Simulation summary

DFT (r2SCAN) gives γ-TiAl in P4/mmm a length of lattice vector a of 2.810 angstrom, a length of lattice vector c of 4.067 angstrom, a volumetric mass density of 3.870 g/cm³, an average nearest-neighbour interatomic distance of 2.810 angstrom and an average bond length from Al to its 12 closest atoms of 2.832 angstrom. In experiments on TiAl (tetragonal P4/mmm), a = 2.826, c = 4.074 Å (phase in multiphase Dy-doped Ti-Al alloy, XRD Rietveld refinement). In experiments on TiAl (γ, tetragonal, P4/mmm), the density is 3.84 g/cm³.
DFT (r2SCAN) gives Zr2CoNi in #11 (external pressure of 8 GPa) a length of lattice vector a of 5.138 angstrom, a cell parameter along the b axis of 3.988 angstrom, a length of lattice vector c of 6.350 angstrom, a volumetric mass density of 8.048 g/cm³, an average nearest-neighbour interatomic distance of 2.590 angstrom and a d_min(Zr–first shell) of 2.576 angstrom.
hybrid DFT (HSE06) gives chalcopyrite ZnSnN2 in #122 ((001) biaxial strain, ε = +1%) a length of lattice vector a of 4.796 angstrom, a length of lattice vector c of 9.445 angstrom, a volumetric mass density of 6.484 g/cm³, an average nearest-neighbour interatomic distance of 2.065 angstrom, a d_min(N–first shell) of 2.063 angstrom and a d_max from N to its first coordination shell of 2.070 angstrom.
DFT (r2SCAN) gives ordered Sc0.375In0.375Al0.25N in #10 (-3% uniaxial strain parallel to [010]) a length of lattice vector a of 5.495 angstrom, a cell parameter along the b axis of 6.133 angstrom, a length of lattice vector c of 5.542 angstrom, a volumetric mass density of 6.118 g/cm³, an average nearest-neighbour interatomic distance of 2.162 angstrom and a d_min(Al–first shell) of 2.090 angstrom.
DFT (r2SCAN) predicts that Ti2CdC in P63/mmc has a length of lattice vector a of 3.087 angstrom, a length of lattice vector c of 14.46 angstrom, a volumetric mass density of 6.128 g/cm³ and an average nearest-neighbour interatomic distance of 2.347 angstrom. Experimentally, it has a = 3.099, c = 14.41 Å.
r2SCAN+rVV10 predicts that GeBi4Te7 in P-3m1 has a length of lattice vector a of 4.359 angstrom, a length of lattice vector c of 24.41 angstrom, a volumetric mass density of 7.449 g/cm³, an average nearest-neighbour interatomic distance of 3.058 angstrom, a d_min(Te–first shell) of 3.005 angstrom and a d_max from Te to its first coordination shell of 3.264 angstrom. As measured, it has a = 4.348 Å (trigonal) and a density of 7.638 g/cm³ (trigonal, calculated from X-ray cell).
DFT (r2SCAN) gives Al3NAs2 in #119 a length of lattice vector a of 3.728 angstrom, a length of lattice vector c of 15.30 angstrom, a volumetric mass density of 3.825 g/cm³, an average nearest-neighbour interatomic distance of 2.214 angstrom, a d_min(Al–first shell) of 2.039 angstrom and a d_max from Al to its first coordination shell of 2.388 angstrom.
DFT (r2SCAN) predicts that CoCu5 in #123 has a length of lattice vector a of 2.489 angstrom, a length of lattice vector c of 11.01 angstrom, a volumetric mass density of 9.169 g/cm³, an average nearest-neighbour interatomic distance of 2.489 angstrom, a d_min(Co–first shell) of 2.489 angstrom and a d_max from Co to its first coordination shell of 2.550 angstrom.